Ba3Cl2O5Tb2 in I4/mmm (biaxially strained by -1.2% in the (110) plane) was studied in PBEsol, where its a-axis length equals 4.391 angstrom, its lattice parameter c equals 24.40 angstrom, its ρ_calc equals 6.218 g/cm^3, its mean distance to the closest neighbouring atom equals 2.463 angstrom, its min. Tb–1NN distance equals 2.126 angstrom and its longest center-to-vertex distance in the Tb coordination polyhedron equals 2.214 angstrom. Experimentally, unstrained Ba3Cl2O5Tb2 (I4/mmm) has a = 4.432, c = 24.765 Å (single crystal, 200 K, single-crystal X-ray diffraction).
Fe4Pt3Pd2 in C2/m was studied in PBEsol, where its a-axis length equals 8.379 angstrom, its length of lattice vector b equals 3.806 angstrom, its lattice parameter c equals 7.979 angstrom, its ρ_calc equals 13.91 g/cm^3, its mean distance to the closest neighbouring atom equals 2.612 angstrom and its lattice parameter β (conventional cell) equals 106.6 deg.
Au3In2Pd2 in C2/m was studied in PBEsol, where its a-axis length equals 8.765 angstrom, its length of lattice vector b equals 4.138 angstrom, its lattice parameter c equals 6.732 angstrom, its ρ_calc equals 14.28 g/cm^3, its mean distance to the closest neighbouring atom equals 2.788 angstrom and its lattice parameter β (conventional cell) equals 100.1 deg.
Within r2SCAN, GaO4ScZn in R3m (biaxially strained by -1.2% in the (0001) plane) is found to have an a-axis length of 3.242 angstrom, a lattice parameter c of 25.84 angstrom, a ρ_calc of 5.169 g/cm^3, a mean distance to the closest neighbouring atom of 1.963 angstrom, a min. Sc–1NN distance of 2.128 angstrom and a longest center-to-vertex distance in the Sc coordination polyhedron of 2.139 angstrom.
Within HSE06, Cd3Hg2Te6Zn in P3m1 (biaxially strained by +1.6% in the (0001) plane) is found to have an a-axis length of 4.658 angstrom, a lattice parameter c of 22.38 angstrom, a ρ_calc of 6.198 g/cm^3, a mean distance to the closest neighbouring atom of 2.815 angstrom, a min. Te–1NN distance of 2.676 angstrom and a longest center-to-vertex distance in the Te coordination polyhedron of 2.852 angstrom.
S6SnW2 in P3m1 (biaxially strained by -1% in the (0001) plane) was studied in r2SCAN+D3(BJ), where its a-axis length equals 3.269 angstrom, its lattice parameter c equals 18.53 angstrom, its ρ_calc equals 6.571 g/cm^3, its mean distance to the closest neighbouring atom equals 2.453 angstrom, its min. Sn–1NN distance equals 2.503 angstrom and its longest center-to-vertex distance in the Sn coordination polyhedron equals 2.503 angstrom.
FeCo4In5 in P4/mmm (-0.8% uniaxial strain along [110]) was studied in PBEsol, where its a-axis length equals 3.041 angstrom, its lattice parameter c equals 15.91 angstrom, its ρ_calc equals 9.770 g/cm^3, its mean distance to the closest neighbouring atom equals 2.660 angstrom, its min. Fe–1NN distance equals 2.733 angstrom and its longest center-to-vertex distance in the Fe coordination polyhedron equals 3.267 angstrom.
Within PBEsol, MgNi5 in Cmmm is found to have an a-axis length of 3.558 angstrom, a length of lattice vector b of 10.68 angstrom, a lattice parameter c of 3.532 angstrom, a ρ_calc of 7.864 g/cm^3 and a mean distance to the closest neighbouring atom of 2.446 angstrom.
Au2MnPt9 in P4/mmm was studied in PBEsol, where its a-axis length equals 3.918 angstrom, its lattice parameter c equals 11.84 angstrom, its ρ_calc equals 20.15 g/cm^3, its mean distance to the closest neighbouring atom equals 2.744 angstrom, its min. Mn–1NN distance equals 2.718 angstrom and its longest center-to-vertex distance in the Mn coordination polyhedron equals 2.770 angstrom.
Within r2SCAN+D3(BJ), C4H3BrN2 in P21/c (pressure: 4 GPa) is found to have an a-axis length of 5.894 angstrom, a length of lattice vector b of 11.76 angstrom, a lattice parameter c of 6.378 angstrom, a ρ_calc of 2.612 g/cm^3, a mean distance to the closest neighbouring atom of 1.240 angstrom and a min. N–1NN distance of 1.327 angstrom. As measured, C4H3BrN2 (P21/c) has a = 6.137 Å (single crystal, 193 K, single-crystal X-ray diffraction, on the paper's own axes).
Within r2SCAN, GaH3 in R-3c (at 10 GPa) is found to have an a-axis length of 4.164 angstrom, a lattice parameter c of 11.47 angstrom, a ρ_calc of 4.210 g/cm^3 and a mean distance to the closest neighbouring atom of 1.699 angstrom.
OZr3 in P6322 was studied in r2SCAN, where its a-axis length equals 5.651 angstrom, its lattice parameter c equals 5.196 angstrom, its ρ_calc equals 6.695 g/cm^3 and its mean distance to the closest neighbouring atom equals 2.273 angstrom. When OZr3 (P6322) is measured, a = 5.617, c = 5.185 Å (powder, doped, neutron diffraction).